First-principles data

compound & symmetry & theory & remark & V/N [Å3/atom] & observed \\
\hline
spinel ZnCr2S4 & Fd-3m & PBE & - & 17.9 & volume = 17.72 Å³/atom (diffraction) \\
CuHgO6Se2 & P21/c & PBEsol & - & 14.7 & volume = 14.51 Å³/atom (293 K, diffraction) \\
Ce6S17Si4 & P-1 & LDA & - & 21.7 & volume = 23.41 Å³/atom (diffraction) \\
HfGeO4 (hafnium germanate) & I41/a & optB86b-vdW & - & 10.4 & volume = 10.34 Å³/atom (diffraction) \\
Pt & Fm-3m & revTPSS & - & 15.0 & volume = 15.08 Å³/atom (diffraction) \\
RuO2 (ruthenium dioxide) & Pa-3 & AM05 & - & 9.3 & RuO2 (P42/mnm): volume = 10.46 Å³/atom (diffraction) \\
anti-ReO3 copper nitride & - & OFR2 & - & 13.4 & volume = 13.87 Å³/atom (diffraction) \\
Ge3V5 & I4/mcm & PBE & - & 13.9 & Ge3V5 (P63/mcm): volume = 14.23 Å³/atom (diffraction) \\
cubic cobalt diselenide & - & r2SCAN+D3 & - & 16.6 & volume = 16.76 Å³/atom (diffraction) \\
paramelaconite (Cu4O3) & - & r2SCAN+D4 & - & 11.7 & volume = 12.09 Å³/atom (diffraction) \\
CdEuGeS4 & Ama2 & r2SCAN+D4 & - & 23.6 & - \\
IrSn2 & Fm-3m & MS2 & - & 21.7 & volume = 21.22 Å³/atom (diffraction) \\
Ag7PbP3S12 & P21/c & PBEsol & - & 20.8 & volume = 21.37 Å³/atom (293 K, diffraction) \\
scheelite-type calcium molybdate & - & r2SCAN & - & 13.0 & volume = 12.98 Å³/atom (diffraction) \\
orthorhombic Sb2Se3 & Pnma & vdW-DF3-opt2 & - & 27.3 & volume = 26.92 Å³/atom (diffraction) \\
β-Ag8Se6Sn & - & r2SCAN+D3 & it relaxed far from the starting structure & 22.5 & volume = 22.80 Å³/atom (diffraction) \\
Bi2O2Se (bismuth oxyselenide) & I4/mmm & r2SCAN & - & 18.6 & volume = 18.49 Å³/atom (diffraction) \\
Br2Hg3Se2 & C2/m & r2SCAN0 & - & 30.1 & volume = 28.79 Å³/atom (diffraction) \\
LiSAF (LiSAF) & - & revPBE+D3 & - & 13.2 & - \\
nickelphosphide (trinickel phosphide) & - & BEEF-vdW & - & 11.1 & volume = 10.98 Å³/atom (diffraction) \\
A15 trichromium silicide & - & PBE+D3 & - & 11.2 & volume = 11.81 Å³/atom (diffraction) \\
calcite-type zinc carbonate & - & LAK & - & 9.5 & volume = 9.39 Å³/atom (diffraction) \\
cubic perovskite potassium manganese fluoride & - & r2SCANh & - & 14.5 & volume = 14.70 Å³/atom (298 K, diffraction) \\
AlC3Ta4 & P63/mmc & HSE06 & - & 12.6 & volume = 12.64 Å³/atom (293 K, diffraction) \\